Calculated properties

When ordered Mg0.5Hg0.5O (space group R-3m) is calculated with TASK (remark: doubtful), the effective mass of electrons is 0.57 m₀. When Re9CN2 (space group P-62m) is calculated with r²SCAN+rVV10, the average DOS within approximately ±0.4 eV of the Fermi level is 0.423 states/eV per atom. When SrZnInSi2 (space group Imm2) is calculated with HISS, the mean atomic volume is 21.5 Å3/atom. When Lu3BiO3 (space group C2/m) is calculated with DFT (r2SCAN), the calculated density is 10.52 g/cm^3, the average nearest-neighbour interatomic distance is 2.313 Å, the unit cell dimension a is 12.82 Å, the b is 3.800 Å, the lattice parameter c is 11.51 Å and the β (conventional cell) is 118.3 deg. When zincblende mercury selenide (under biaxial strain of -3% in the (111) plane, other dimensions fixed) is calculated with MS1, the E_strained − E_unstrained is 20.04 meV per atom and the average in-plane stress (tensile positive) is -3.766 GPa. When Cd4Zn2SSe5 (space group P3m1) is calculated with DFT (PBEsol) (remark: doubtful), the one-third of the trace of the high-frequency dielectric tensor is 7.475, the mean κ_lat (T = 300 K) is 4.276 W/m-K, the in-plane (⊥ c) lattice thermal conductivity at 300 K is 4.722 W/m-K, the lattice thermal conductivity κL along c at 300 K is 3.385 W/m-K, the isotopically pure lattice thermal conductivity κ_pure at 300 K, averaged over x, y and z is 4.378 W/m-K and the n_avg (long-wavelength limit, mean over directions) is 2.734. When AgGaSe2 (I-42d) is measured, the volume is 24.26 Å³/atom (diffraction). We ran SCAN on chalcopyrite silver gallium selenide and found that its mean atomic volume is 24.8 Å3/atom. When Sc2NbZn (space group P4/mmm) (biaxially strained by -2.4% in the (100) plane) is calculated with DFT (r2SCAN) (remark: without LO-TO splitting), the highest phonon wavenumber at q = 0 (without LO–TO splitting) is 240 cm⁻¹.